| crystal | space group | system | functional | remark | result | measured |
|---|---|---|---|---|---|---|
| Ca2In2O5 | Ima2 | +1% equibiaxial strain in (001) | r2SCAN meta-GGA | doubtful | hole mass (harmonic mean over directions) 0.909 m_e | - |
| WMo2Si6 | C222 | - | DFT (PBEsol) | without LO-TO splitting | top optical phonon 422 cm⁻¹ | - |
| Mg2BiCl | R3m | - | PBE+D3(BJ) | doubtful: the gap is so narrow that the bands may be inverted | hole mass (harmonic mean over directions) 0.070 m_e | - |
| HfRuN2 | P-6m2 | - | PET-MAD-S 1.6 (machine-learned potential) | - | energy of formation -0.37 eV per atom | - |
| ordered Hf0.75Zr0.25S2 | P-42m | - | AM05 | - | calculated smallest direct gap 0.801 eV | - |
| Bi2Se3 | Pnma | -3% equibiaxial strain in (010) | DFT-LDA | - | calculated smallest direct gap 0.765 eV | unstrained Bi2Se3 (tetradymite, R-3m): band gap = 0.27 eV (298 K) |
| Ba2AsTaO6 | Fm-3m | - | DFT-LDA | - | volume 13.7 Å³ per atom | - |
| ZnSnS2 | P4mm | - | optB86b-vdW | doubtful | density of states within about 0.2 eV of the Fermi level 0.171 states/eV per atom | - |
| Ge2SbInTe5 | P3m1 | - | HSE06 hybrid DFT | - | calculated band gap 0.45 eV | - |
| ordered Zr0.5Ti0.5GeSi | P2 | +1% biaxial strain in (001), no Poisson relaxation | MACE-MPA-0 (machine-learned potential) | - | energy relative to the unstrained cell 2.645 meV/atom; mean in-plane stress, positive in tension 2.532 GPa | - |
| KNa2AsO4 | I-42m | - | SevenNet-l3i5 (machine-learned potential) | - | volume 15.8 Å³ per atom | - |
| NiO | R-3m | +2.4% biaxial strain in the (11-20) plane | DFT (PBEsol) | - | volume 8.9 Å³ per atom | unstrained NiO (Fm-3m): volume = 9.08 Å³/atom (diffraction) |
| NaSb | P6_3/mmc | from an initial WZ structure | DFT (PBE) | - | density 3.201 g/cm³; mean distance to the nearest neighbour 3.009 Å; lattice constant a 5.368 Å; lattice constant c 6.017 Å; shortest distance from Na to another atom 3.009 Å | NaSb (monoclinic, P21/c): density = 4.03 g/cm³ (calculated density) |
| Sr2SeSO6 | Pm | - | r²SCANh | - | calculated band gap 5.01 eV | - |
| beta-PtO2 | - | -1.2% equibiaxial strain in (001) | PET-OMat-S (machine-learned potential) | - | lowest optical phonon at the zone centre (negative if imaginary) 174.8 cm⁻¹ | - |
| AlB2N2P | P3m1 | - | r2SCAN meta-GGA | doubtful | hole mass (harmonic mean over directions) 0.364 m_e | - |
| CdSnO3 | R32 | - | MACE-MPA-0 (machine-learned potential) | - | volume 13.4 Å³ per atom | - |
| MoSb2 | Pnnm | +1.6% equibiaxial strain in (001) | DFT (PBEsol) | - | mean in-plane stress, positive in tension 0.102 GPa | - |
| Na2TaNbO6 | R-3 | - | MS2 | - | calculated smallest direct gap 2.533 eV | - |
| Bi | Im-3m | - | DFT-LDA | - | volume 29.9 Å³ per atom | Bi (R-3m): volume = 35.38 Å³/atom (diffraction) |
| ordered CdSe0.25Te0.75 | Pmm2 | -4.5% equibiaxial strain in (100) | r2SCAN meta-GGA | doubtful | energy relative to the unstrained cell 29.53 meV/atom | - |
| monoclinic HfO2 | P2_1/c | - | HSE03 | - | calculated band gap 5.34 eV | band gap = 6.0 eV (monoclinic, approximate) |
| Ti2NbVS8 | Pmmm | - | DFT (PBEsol) | - | net moment 0.03 μB per atom | - |
| SrNbO3 | P4/mbm | +0.8% uniaxial strain along [001] | DFT-LDA | - | mean transverse strain -0.271 % | - |
| cubic K2SnBr6 | - | +1.6% equibiaxial strain in (001) | SevenNet-0 (machine-learned potential) | - | energy relative to the unstrained cell 0.623 meV/atom; mean in-plane stress, positive in tension 0.168 GPa | - |
| wurtzite HgSe | P6_3mc | - | PBE+D3(BJ) | - | density 7.884 g/cm³; mean distance to the nearest neighbour 2.672 Å; lattice constant a 4.362 Å; lattice constant c 7.146 Å; shortest distance from Hg to another atom 2.672 Å | HgSe (zincblende, F-43m): density = 8.27 g/cm³ |
| LaNi2BiSi | I4mm | on the lattice of LaNi2SnSi | DFT (PBEsol) | - | calculated band gap 0.00 eV | - |
| PtAl2 | I4/mmm | -2% equibiaxial strain in (001) | DFT (PBE) | - | lowest optical phonon at the zone centre (negative if imaginary) 169.0 cm⁻¹ | - |
| LiNb2O5 | Cmmm | +0.75% strain applied along the [010] axis | r2SCAN meta-GGA | - | lattice constant a 4.045 Å; lattice constant b 12.38 Å; lattice constant c 3.900 Å; density 4.638 g/cm³; mean distance to the nearest neighbour 2.070 Å; shortest distance from Li to its first shell of neighbours 2.772 Å | - |
| CdI2 | - | 2D sheet | PET-OMAD-S (machine-learned potential) | - | energy of formation -0.71 eV per atom | - |
| NbWO4 | Cmmm | +1.6% strain applied along the [010] axis | revPBE | - | density of states within about 0.2 eV of the Fermi level 0.485 states/eV per atom | - |
| Gd12Fe2In3 | I4/mmm | - | PBE+U | - | net moment 5.15 μB per atom | - |